Computed values

When cubic double perovskite strontium aluminum tantalate is calculated with r²SCAN, the compression modulus is 188 GPa.

When BaCr2As2 (I4/mmm) is calculated with r²SCAN, the compression modulus is 55 GPa.

We ran PBEsol+DMFT at 600 K, paramagnetic on La3Ta2N6 (I4/mmm) and found that its DMFT mass enhancement is 1.02, its coefficient of the T-linear electronic heat capacity per formula unit in DMFT is 4.5 mJ/(mol K²), its instantaneous local moment (DFT+DMFT) is 1.486 μ_B, its long-time μ_loc (DMFT) is 0.04 μ_B and its DMFT-calculated electronic gap of the paramagnet is 0.0 eV.

We ran r²SCAN+rVV10 on the RbLa(SeO3)2(1 1 1) surface (C2/c) and found that its surface energy σ is 0.5 J/m^2.

We ran r²SCAN on GdNi4Cd (F-43m) and found that its maximum on-site magnetic moment is 7.09 μ_B, its μ_0M is 0.85 T and its magnitude of the spin polarization at the Fermi level is 48 %.

When RbHgBi (P63/mmc) is calculated with r²SCAN+rVV10, the formation enthalpy is -0.4 eV atom⁻¹.

We ran diffusion Monte Carlo on cohesion (with LDA's fixed nodes, against r²SCAN) on SrTe3O8 (P42/m) and found that its DMC correction to the cohesive energy is -0.25 eV atom⁻¹.

When Dy2Fe12Al5 (R3m) is calculated with r²SCAN, the volumetric mass density is 6.86 g cm⁻³, the decomposition energy ΔE_d (compound minus competing phases) is 62 meV/atom and the D(E_F) is 0.64 per eV per atom.

When Li3TaO4 (trilithium tantalate) (P2/c) is calculated with G0W0 with the Bethe-Salpeter equation (from r²SCAN), the calculated optical energy gap from BSE on top of G0W0 is 5.93 eV, the lowest direct exciton energy (G0W0+BSE) is 5.98 eV and the calculated E_b of the optical-gap exciton is 1.38 eV. When Li3TaO4 (alloy, Fm-3m) is measured, the band gap is 4.65 eV.

When scheelite-type lead(II) molybdate is calculated with HSE06, the calculated smallest valence-to-conduction band separation at the same k-point is 3.88 eV.

We ran r²SCAN on Ag4Sb2O5 (Pnna) and found that its r2SCAN electronic dielectric constant is 5.86.

We ran r²SCAN on K2BaF4 (I41/amd) and found that its formation enthalpy is -3.4 eV atom⁻¹.

We ran r²SCAN on Cu3SiO4 (I-42m) and found that its formation enthalpy is -1.4 eV atom⁻¹.

When AuCu3-type ScIn3 (Pm-3m) is calculated with r²SCAN, the volume per atom is 23 Å3/atom. In the lab, it shows a volume of 22.18 Å³/atom (diffraction).

When Ca2MnF6 (P42/mnm) is calculated with r²SCAN+U (remark: the magnetic order is undecided), the net magnetic moment μ is 0.6 μB/atom.

When MnFe4Ga (P3m1) is calculated with r²SCAN, the volumetric mass density is 8.00 g cm⁻³, the decomposition energy ΔE_d (compound minus competing phases) is 111 meV/atom, the cohesive energy is 4.11 eV atom⁻¹ and the D(E_F) is 0.50 per eV per atom.

When YTiO3F (C2/m) is calculated with r²SCAN, the volume per atom is 14 Å3/atom.

When the (11-23) surface of Zr2MnFe3 (R-3m) is calculated with r²SCAN, the vacuum work function is 3.7 eV.

We ran r²SCAN on NaAl(PO4)F (C2/c) and found that its calculated bandgap energy is 6.6 eV.

When Cs2AgNbS4 (Fddd) is calculated with a photovoltaic cell's simulation (drift-diffusion, with HSE06's gap and AMSET on r²SCAN's bands), the laser power converter efficiency at a wavelength of 520 nm is 0.00 %.

We ran r²SCAN on Hf4BN2 (Cmcm) and found that its volumetric mass density is 13.14 g cm⁻³, its decomposition energy ΔE_d (compound minus competing phases) is 57 meV/atom, its cohesive energy is 7.22 eV atom⁻¹ and its D(E_F) is 0.28 per eV per atom.

When Zr2MoIn (Fm-3m) is calculated with r²SCAN, the G is 37 GPa and the elastic modulus (E) is 101 GPa.

We ran the RPA on formation and cohesion (on r²SCAN's orbitals) on K2NaGaP2 (Ibam) and found that its compound formation energy from RPA total energies is -0.59 eV atom⁻¹.

We ran a learned potential, quasi-harmonic to first order, on a structure that the potential relaxed and DFT didn't on sulvanite Cu3NbS4 (P-43m) and found that its direction-averaged linear CTE at 300 K (MLIP) is 13.1 ppm/K, its mean linear thermal expansion coefficient from 300 to 1000 K predicted by a machine-learning potential is 14.0 ppm/K, its average Grüneisen parameter at 300 K from a machine-learning potential is 0.88, its MLIP-predicted isochoric thermal pressure coefficient at 300 K is 1.58 MPa/K, its a-axis CTE at 300 K (MLIP) is 13.1 ppm/K and its linear thermal expansivity parallel to b at T = 300 K (machine-learned force field) is 13.1 ppm/K.

We ran r²SCAN on the (111) surface of Mg3Ni (P42/mnm) (no spin) and found that its surface energy σ is 1.1 J/m^2.

We ran r²SCAN on CsK2Ag3As2 (R-3m) and found that its net magnetic moment μ is 0.0 μB/atom.

When the (110) surface of Mn2Pt5Ga (Cmmm) is calculated with r²SCAN, the vacuum work function is 4.7 eV.

We ran r²SCAN on EuAuGa (Pnma) and found that its volume per atom is 22 Å3/atom.

When MgTe (F-43m) is calculated with AFQMC on cohesion (with the RPA's size correction), the cohesive energy from auxiliary-field quantum Monte Carlo is 3.06 eV atom⁻¹ and the ratio of the correlation contribution to the total cohesive energy is 32.2 %. When MgTe (phase not stated) is measured, the cohesive energy is 132 kcal/mol (four-coordinate structure).

We ran r²SCAN on the (01-12) surface of BaGe7P12 (R-3) (remark: may be polar) and found that its surface energy σ is 0.7 J/m^2.

When MgGa2GeN4 (Pmn21) is calculated with r²SCAN, the G is 102 GPa and the elastic modulus (E) is 257 GPa.

When Mn2Fe3Cr(PO4)6 (P1) is calculated with HSE06, the calculated smallest valence-to-conduction band separation at the same k-point is 2.20 eV, the volumetric mass density is 3.52 g cm⁻³ and the decomposition energy ΔE_d (compound minus competing phases) is 58 meV/atom.